Simulation summary

Au1 Ba1 Ga1 (P213, No. 198)
functional: r2SCAN
plasma energy: 1.9 eV
root mean square Fermi speed: 0.42 ×10⁶ m/s
coupling weighted logarithmic mean phonon energy: 8.6 meV
coupling weighted root mean square phonon energy: 12 meV
lambda times mean square phonon energy: 25 meV²
phonon energy below which half of lambda lies: 9.2 meV

B1 Pd4 Sr1 (Pnma, No. 62)
functional: r2SCAN
plasma energy: 3.3 eV
root mean square Fermi speed: 0.51 ×10⁶ m/s
states of both spins at Fermi level: 0.26 per eV per atom
electron phonon coupling lambda: 0.20
transport electron phonon coupling: 0.19
phonon energy below which half of the transport coupling lies: 13 meV

RhGa4Al (I4/mcm)
functional: r2SCAN
plasma energy (a): 3.6 eV
plasma energy (c): 5.0 eV

In1 Pt1 Y1 (P-62m, No. 189)
functional: PBEsol + SOC
plasma energy: 3.4 eV
root mean square Fermi speed: 0.34 ×10⁶ m/s
states of both spins at Fermi level: 0.81 per eV per atom
electron phonon coupling lambda: 0.51
transport electron phonon coupling: 0.53
phonon energy below which half of the transport coupling lies: 13 meV

In1 N2 S1 Ti4 (P-6m2, No. 187)
functional: r2SCAN
plasma energy (a): 4.0 eV
plasma energy (c): 2.9 eV

Mg1 Pd1 Pt4 Sb1 (P4/mmm, No. 123)
functional: PBEsol + SOC
plasma energy (a): 4.2 eV
plasma energy (c): 4.2 eV

Nb1 S2 Sn1 (P63/mmc, No. 194)
functional: r2SCAN
plasma energy: 4.3 eV
root mean square Fermi speed: 0.75 ×10⁶ m/s
coupling weighted logarithmic mean phonon energy: 11 meV
coupling weighted root mean square phonon energy: 18 meV
lambda times mean square phonon energy: 170 meV²
phonon energy below which half of lambda lies: 10 meV

half-Heusler ZrNiBi
functional: r2SCAN
plasma energy: 4.2 eV
root mean square Fermi speed: 0.45 ×10⁶ m/s
coupling weighted logarithmic mean phonon energy: 12 meV
coupling weighted root mean square phonon energy: 14 meV
lambda times mean square phonon energy: 130 meV²
phonon energy below which half of lambda lies: 13 meV

TaSi2 (I4/mmm)
functional: PBEsol + SOC
plasma energy: 5.6 eV
root mean square Fermi speed: 0.79 ×10⁶ m/s
states of both spins at Fermi level: 0.27 per eV per atom
electron phonon coupling lambda: 0.29
transport electron phonon coupling: 0.30
phonon energy below which half of the transport coupling lies: 31 meV
experiment: TaSi2 (P6222): plasma energy 2.6 eV (Drude fit to optical constants)

Hg1 Sn1 Sr1 (P63mc, No. 186)
functional: PBEsol + SOC
plasma energy: 1.6 eV
root mean square Fermi speed: 0.46 ×10⁶ m/s
coupling weighted logarithmic mean phonon energy: 7.9 meV
coupling weighted root mean square phonon energy: 10 meV
lambda times mean square phonon energy: 18 meV²
phonon energy below which half of lambda lies: 8.0 meV

C2 Nb1 Ta1 (P4/mmm, No. 123)
functional: r2SCAN
plasma energy (a): 7.9 eV
plasma energy (c): 8.0 eV

PtAg3 (Pm-3m)
functional: PBEsol + SOC
plasma energy: 6.7 eV
root mean square Fermi speed: 0.85 ×10⁶ m/s
coupling weighted logarithmic mean phonon energy: 12 meV
coupling weighted root mean square phonon energy: 14 meV
lambda times mean square phonon energy: 27 meV²
phonon energy below which half of lambda lies: 13 meV

Cu4 La1 P3 (P4/nmm, No. 129)
functional: r2SCAN
plasma energy: 3.0 eV
root mean square Fermi speed: 0.59 ×10⁶ m/s
coupling weighted logarithmic mean phonon energy: 17 meV
coupling weighted root mean square phonon energy: 23 meV
lambda times mean square phonon energy: 120 meV²
phonon energy below which half of lambda lies: 15 meV

Ca1 In1 (I4/mmm, No. 139)
functional: r2SCAN
plasma energy: 4.1 eV
root mean square Fermi speed: 0.67 ×10⁶ m/s
states of both spins at Fermi level: 0.40 per eV per atom
electron phonon coupling lambda: 0.33
transport electron phonon coupling: 0.36
phonon energy below which half of the transport coupling lies: 9.5 meV

Hf6CoBi2 (P-62m)
functional: r2SCAN
plasma energy: 3.3 eV
root mean square Fermi speed: 0.40 ×10⁶ m/s
coupling weighted logarithmic mean phonon energy: 9.2 meV
coupling weighted root mean square phonon energy: 12 meV
lambda times mean square phonon energy: 88 meV²
phonon energy below which half of lambda lies: 8.1 meV

Ti3C2O (C2/m)
functional: r2SCAN
plasma energy: 4.6 eV
root mean square Fermi speed: 0.47 ×10⁶ m/s
states of both spins at Fermi level: 0.38 per eV per atom
electron phonon coupling lambda: 0.38
transport electron phonon coupling: 0.43
phonon energy below which half of the transport coupling lies: 41 meV

In1 Ta2 Ti2 (I4/mmm, No. 139)
functional: PBEsol + SOC
plasma energy: 4.4 eV
root mean square Fermi speed: 0.37 ×10⁶ m/s
coupling weighted logarithmic mean phonon energy: 15 meV
coupling weighted root mean square phonon energy: 18 meV
lambda times mean square phonon energy: 170 meV²
phonon energy below which half of lambda lies: 15 meV

C1 Sb3 Zr5 (P63/mcm, No. 193)
functional: PBEsol + SOC
plasma energy (a): 1.8 eV
plasma energy (c): 2.7 eV

Ni3 Rh1 Sc4 (Pmmm, No. 47)
functional: r2SCAN
plasma energy: 5.8 eV
root mean square Fermi speed: 0.58 ×10⁶ m/s
coupling weighted logarithmic mean phonon energy: 15 meV
coupling weighted root mean square phonon energy: 18 meV
lambda times mean square phonon energy: 82 meV²
phonon energy below which half of lambda lies: 14 meV

Mo4Ni2C (Fd-3m)
functional: r2SCAN
plasma energy: 3.7 eV
root mean square Fermi speed: 0.32 ×10⁶ m/s
coupling weighted logarithmic mean phonon energy: 20 meV
coupling weighted root mean square phonon energy: 27 meV
lambda times mean square phonon energy: 450 meV²
phonon energy below which half of lambda lies: 18 meV

B4 Y1 (P4/mbm, No. 127)
functional: r2SCAN
plasma energy: 3.4 eV
root mean square Fermi speed: 0.67 ×10⁶ m/s
states of both spins at Fermi level: 0.10 per eV per atom
electron phonon coupling lambda: 0.23
transport electron phonon coupling: 0.25
phonon energy below which half of the transport coupling lies: 41 meV

rock salt InAs
functional: r2SCAN
plasma energy: 6.8 eV
root mean square Fermi speed: 0.85 ×10⁶ m/s
coupling weighted logarithmic mean phonon energy: 9.8 meV
coupling weighted root mean square phonon energy: 11 meV
lambda times mean square phonon energy: 150 meV²
phonon energy below which half of lambda lies: 9.8 meV

Pt1 Sn1 Y1 (P-62m, No. 189)
functional: PBEsol + SOC
plasma energy: 2.8 eV
root mean square Fermi speed: 0.45 ×10⁶ m/s
coupling weighted logarithmic mean phonon energy: 10 meV
coupling weighted root mean square phonon energy: 13 meV
lambda times mean square phonon energy: 34 meV²
phonon energy below which half of lambda lies: 10 meV

tetragonal SnP
functional: PBEsol + SOC
plasma energy (a): 8.8 eV
plasma energy (c): 3.6 eV